Calculated properties

- Mn2SeTe [Cm], -1% biaxial strain parallel to (010): PET-OMat-S (machine-learned potential) (remark: doubtful) energy relative to the unstrained cell 0.864 meV/atom, mean in-plane stress, positive in tension -0.504 GPa
- FeZnSSe [Cm], +2.4% biaxial strain in the (001) plane: DFT (PBE) volume 21.7 Å³/atom
- Ge5Si9 [R3m], -0.5% biaxial strain parallel to (10-10): PET-MAD-S 1.6 (machine-learned potential) energy relative to the unstrained cell 0.554 meV/atom, mean in-plane stress, positive in tension -0.858 GPa
- STeZn2 [R3m], +0.8% biaxial strain parallel to (0001): PBE+D3 hole mass (harmonic mean over directions) 0.189 m_e, energy relative to the unstrained cell 1.110 meV/atom, mean in-plane stress, positive in tension 0.913 GPa
- BiO4Sc [I-4]: DFT (PBEsol) bulk modulus 9 GPa
- CoNi3Si8 [Cmmm]: PET-OMat-S (machine-learned potential) formation energy -0.40 eV/atom
- BiFeO3 [R3m]: DFT-LDA density of states within about 0.2 eV of the Fermi level 0.494 states/eV per atom, spin polarisation near the Fermi level -55.68 %, largest spin moment on one atom 3.109 μB; vs measured: BiFeO3 (R3c): ordered moment = 3.75 μB (for Fe)
- Bi8Te9 [R-3m]: DFT-LDA volume 33.3 Å³/atom; vs measured: volume = 34.02 Å³/atom (diffraction)
- MoSe8Sn2W [Imm2], under uniaxial strain of +2.4% in the [001] direction, other dimensions fixed: r2SCAN+rVV10 mean distance to the nearest neighbour 2.644 Å, shortest distance from Mo to its first shell of neighbours 2.594 Å, longest distance from Mo to its first shell of neighbours 2.635 Å
- AlGa3N4 [Cm], +1% biaxial strain parallel to (001): DFT (PBE) energy relative to the unstrained cell 2.152 meV/atom, mean in-plane stress, positive in tension 3.068 GPa
- AlGaIn2O6 [P-6m2]: DFT (PBE) volume 11.6 Å³/atom
- Al2IrRh [P4/mmm]: MACE-MPA-0 (machine-learned potential) (remark: without LO-TO splitting) highest zone-center phonon frequency 387 cm-1
- HfO4Zr [Pc]: GW (G₀W₀@PBE) computed band gap 5.58 eV
- FH2La [P6/mmm], uniaxial strain ∥ [11-20]: -3%: SevenNet-l3i5+D3(BJ) (machine-learned potential) energy relative to the unstrained cell 5.370 meV/atom, uniaxial stress, positive in tension -3.582 GPa
- Y2Sc3N5 [Immm]: DFT (PBEsol) volume 12.5 Å³/atom
- CdZn3S3Se [Cm]: PET-MAD-S 1.6 (machine-learned potential) shear modulus (Hill average) 26.17 GPa, Young's modulus (Hill average) 69.46 GPa, Poisson's ratio (Hill average) 0.327, longitudinal speed of sound in a polycrystal 4.699 km/s, transverse speed of sound in a polycrystal 2.381 km/s, elastic Debye temperature 284.7 K
- CoPd [R-3m]: EAM (force field) (remark: not the ground state) volume 13.2 Å³/atom
- C5Mo4W [Amm2], -0.8% biaxial strain parallel to (001): DFT (PBEsol) volume 10.1 Å³/atom
- AlBN5Sc3 [Cm]: DFT (PBEsol) volume 10.3 Å³/atom
- Al4CoRh [R-3m]: DFT (PBE) volume 15.9 Å³/atom
- AsCdMg2P [Pmm2], uniaxial strain ∥ [010]: -2.4%: DFT (PBEsol) volume 20.1 Å³/atom
- CdO3Zn2 [I-4m2]: DFT (PBEsol) formation energy -1.31 eV/atom
- Na3NbS4 [P-43m]: DFT (PBEsol) (remark: doubtful) lowest optical phonon at the zone centre (negative if imaginary) -31.87 cm⁻¹
- GaGe2V [R3m]: r2SCAN+rVV10 density of states within about 0.2 eV of the Fermi level 0.654 states/eV per atom, mean Fermi velocity 4.573 10⁵ m/s